Computed values

Crystal	Symmetry	Case	observed	Method	Remark	Result
cadmium zinc sulfide (Cd₃Zn₄S₇)	Cm	neutral cadmium vacancy (site 1 of 3), 28-atom cell	-	HSE	-	computed widest gap near the Fermi level 2.614 eV; computed gap between filled and empty levels 0.000 eV
YbPb intermetallic	P4/mmm	(110) facet, 7.5 Å film	-	r²SCAN	-	work function 3.55 eV
Ba₂PdZn₃Ga₄ intermetallic	P4̄m2	neutral gallium vacancy (site 2 of 3), 30-atom cell, from the pure elements	-	HSE	doubtful: it includes the strain energy of another functional's geometry	defect formation energy 0.93 eV
Nb₉Pd₂₅Au₂ intermetallic	Immm	middle pair	-	HSE	doubtful: it includes the strain energy of another functional's geometry	interaction energy of the pair (negative for attraction) -0.005 eV
Ti2WSi2	-	(101) film, about 11 Å thick (on the ordered crystal's own axes), with Hf for the outermost Ti	-	HSE	-	work function 3.75 eV
Ba₃Pd₂Zn₄ intermetallic	C2/m	nickel substitutional on zinc (next to 1 Pd and 2 Zn), 1 in 12	-	r²SCAN	-	density of states within about 0.4 eV of the Fermi level 0.582 states/eV per atom
barium gallium aluminum telluride (BaGaAlTe₄)	-	(100)-cut slab, about 8 Å thick (on the ordered crystal's own axes)	-	GGA-PBEsol	-	ionization potential 5.45 eV
Ti₄C₂SbP	P6̄m2	neutral antimony-on-phosphorus antisite defect, 32-atom cell	-	LDA	-	density of states within about 0.4 eV of the Fermi level 0.521 states/eV per atom
Cu3Au-type VIr₃	-	antimony substitutional on vanadium, 1 in 8	-	OFR2	doubtful: it includes the strain energy of another functional's geometry	substitution energy 2.28 eV
In4Bi3Sb	P-43m	-	-	GGA-PBEsol	-	computed band gap 0.00 eV
PbZnO2	P4mm	sheet, 2 layers	-	r²SCAN	doubtful	electron affinity 3.95 eV
magnesium nickel phosphide (MgNi₄P₂)	R3̄m	-	-	HSE	-	computed band gap 0.00 eV
Ag₃Cu₂ intermetallic	I4/mmm	-	-	HSE	doubtful	density of states within about 0.4 eV of the Fermi level 0.196 states/eV per atom
AsSb₂P₃	Cm	-	-	r2SCAN+D3(BJ)	doubtful: the gap is so narrow that the bands may be inverted	mean electron mass 0.23 electron masses
CaIrO3-type NaCoF₃(110)	-	11.4 Å film	-	r2SCAN+rVV10	-	ionization potential 5.13 eV
hafnium tantalum niobium carbide (Hf₂Ta₅NbC₆)	R3m	middle pair	-	HSE	doubtful: it includes the strain energy of another functional's geometry	interaction energy of the pair (negative for attraction) 0.076 eV
chalcopyrite CdGeAs₂	-	lithium substitutional on germanium, 10% Li	undoped CdGeAs2 (chalcopyrite, I-42d): band gap 0.54 eV	HSE	-	computed widest gap near the Fermi level 0.545 eV; computed gap between filled and empty levels 0.000 eV
KP2BiSe6	P21	neutral Bi-on-Se antisite (site 5 of 6), 40-atom cell	-	LDA	-	computed gap between filled and empty levels 0.235 eV
TiCoNiGa intermetallic	F4̄3m	(110) facet, 8.2 Å film	-	GGA-PBEsol	-	computed band gap 0.00 eV
TiPt8	-	(100) film, about 8 Å thick, with Ni for the outermost Pt	-	HSE	-	computed band gap 0.00 eV
rubidium magnesium iron hydride (Rb₂MgFeH₆)	P3̄m1	neutral hydrogen vacancy, 60-atom cell, from the pure elements	-	r²SCAN	-	defect formation energy 1.61 eV
cubic double perovskite Ba₂HoTaO₆(110)	-	5.9 Å film	-	GGA-PBEsol	-	largest spin moment on one atom 3.776 μB
HfTiCu	P4/nmm	-	-	r²SCAN	-	volume 16.8 Å³ per atom
ruthenium boride (RuB)	Immm	(010) facet, 12.3 Å film	-	HSE	doubtful: it includes the strain energy of another functional's geometry	surface energy 3.42 J/m²
lanthanum hafnium zirconium oxide (La₂HfZrO₇)	Imma	neutral oxygen vacancy (next to 1 Hf and 1 Zr), 44-atom cell	-	HSE	-	computed widest gap near the Fermi level 3.522 eV; computed gap between filled and empty levels 1.751 eV
LaCuPdSb2	P4/nmm	neutral Cu-on-Sb antisite (4-fold site), 40-atom cell, from the pure elements	-	r2SCAN+D3(BJ)	-	defect formation energy 0.44 eV
MnAl₂ intermetallic	Fddd	neutral manganese vacancy, 24-atom cell	-	GGA-PBEsol	-	density of states within about 0.4 eV of the Fermi level 0.604 states/eV per atom; spin polarisation near the Fermi level -45.68 %; net spin moment of the cell 4.947 μB; largest spin moment on one atom 1.969 μB
wurtz-stannite MgCu₂SiS₄	-	iridium substitutional on magnesium, 1 in 4	undoped MgCu2SiS4 (Pmn21): optical gap 3.2 eV (at an unstated temperature, by diffuse reflectance)	HSE	-	computed widest gap near the Fermi level 1.094 eV; computed gap between filled and empty levels 1.094 eV; net spin moment of the cell 1 μB; largest spin moment on one atom 0.567 μB
Hf2Ni9As	P4/mmm	Bi substituting for As, 1 in 4	-	r2SCAN+SOC	doubtful: it includes the strain energy of another functional's geometry	substitution energy 1.72 eV
Sc3CoAl5	Amm2	-	-	MS-B86bl	-	density of states within about 0.4 eV of the Fermi level 0.499 states/eV per atom
V₄Pt₅Au intermetallic	P4/mmm	-	-	LDA	-	density of states within about 0.2 eV of the Fermi level 0.720 states/eV per atom
PdPt₂Al intermetallic	P4/mmm	-	-	EAM (force field)	-	volume 14.9 Å³ per atom